DFT-PBEsol predicts that CoFe in Cmmm (ε_[100] = +3%, uniaxial) has an atomic volume of 11.1 Å³/atom. Measurements on unstrained CoFe (Pm-3m) find a volume of 11.66 Å³/atom (diffraction).
RPBE gives RbLiS in P4/nmm an atomic volume of 25.8 Å³/atom. In experiments on it, the volume is 23.67 Å³/atom (diffraction).
DFT-PBEsol gives Be12Ta in I4/mmm (under biaxial strain of +1.5% in the (100) plane) an atomic volume of 8.9 Å³/atom.
DFT-PBE gives rutile niobium dioxide in P42/mnm an atomic volume of 11.9 Å³/atom. Measurements on NbO2 (I41/a) find a volume of 11.69 Å³/atom (diffraction).
DFT-PBEsol predicts that SnSi2O6 in C2 (under biaxial strain of +0.8% in the (001) plane) has an atomic volume of 14.3 Å³/atom.
SevenNet-0 (machine-learned potential) predicts that CaPd5 in P6/mmm has an atomic volume of 18.6 Å³/atom. Experimentally, CaPd5 (P6/mmm) has a volume of 16.15 Å³/atom (diffraction).
DFT-PBE gives hcp chromium in P63/mmc an atomic volume of 11.9 Å³/atom. In experiments on Cr (Im-3m), the volume is 11.99 Å³/atom (diffraction).
DFT-PBEsol predicts that delafossite PdCoO2 in R-3m has an atomic volume of 10.1 Å³/atom.
DFT-PBEsol predicts that ZrPbSi3Ge5 in P1 has an atomic volume of 21.0 Å³/atom.
DFT-PBEsol predicts that α-Sn in Fd-3m (at 2 GPa) has an atomic volume of 33.5 Å³/atom. Experimentally, Sn (Fd-3m) at ambient pressure has a volume of 34.19 Å³/atom (diffraction).
MACE-MPA-0 (machine-learned potential) predicts that GdB12 (gadolinium dodecaboride) in Fm-3m has an atomic volume of 8.2 Å³/atom.
DFT-PBE predicts that 21R-silicon carbide has an atomic volume of 10.7 Å³/atom. As measured, SiC (P3m1) has a volume of 10.33 Å³/atom (diffraction).